Calculated properties

Y2Ni2Ga (Immm), -0.75% biaxial strain in the (001) plane | r²SCAN+rVV10 | volume 18.0 A^3/atom
Ba2Te2SeS (P1) | GGA-PBEsol | volume 35.0 A^3/atom
Hf2Pd (I4/mmm) | r²SCAN | volume 19.2 A^3/atom [measured: volume 19.48 Å³/atom (diffraction)]
Ti5Ga (Cmmm) | HISS | volume 16.5 A^3/atom
PtPd2Cu (P4/mmm) | HSE | volume 14.3 A^3/atom
LaPt2Al2 (P4/mmm) | MS2 | volume 19.6 A^3/atom
BiMoN3 (Pmc21) | r²SCANh | volume 14.2 A^3/atom
Ba10CaLa (I4/mmm), +2% isotropic strain within the (100) plane | MACE-MPA-0 (machine-learned potential) | volume 59.0 A^3/atom